Computed values

NaInTe2 in No. 140 by HSE06 => volume 31.5 Å³/atom [expt.: volume = 31.53 Å³/atom (diffraction)]
cobalt(II) chromite spinel, structure from r2SCAN with the rVV10 vdW correction by HSE06 (remark: on the structure from r²SCAN+rVV10) => electronic permittivity 4.74
cubic rubidium trifluoromanganate by RPBE => lattice constant a 4.391 Å [expt.: a = 4.25 Å]
Pd2Ga in No. 62 by PET-OMATPES (a learned potential that was trained on r2SCAN), at its own relaxed structure and not DFT's => formation energy -0.66 eV/atom [expt.: formation enthalpy = -193.2 kJ/mol, or -0.6675 eV/atom (powder, direct synthesis calorimetry)]
cubic aluminum monophosphide by PBE => static dielectric constant 10.4 [expt.: static permittivity = 9.8 (zincblende, 298 K)]
orthorhombic GeS2 in Fdd2 by PBE (remark: it relaxed far from the starting structure) => volume 29.6 Å³/atom [expt.: volume = 24.82 Å³/atom (diffraction)]
diiron arsenide in No. 129 by vdW-DF3-opt2, Reuss's bound, as under hydrostatic pressure => bulk modulus 150 GPa [expt.: bulk modulus = 168.6 GPa (high-pressure synchrotron X-ray diffraction)]
C11b tungsten silicide by r2SCAN0 => lattice constant a 3.193 Å, lattice constant c 7.764 Å [expt.: a = 3.218, c = 7.896 Å (MoSi2 type)]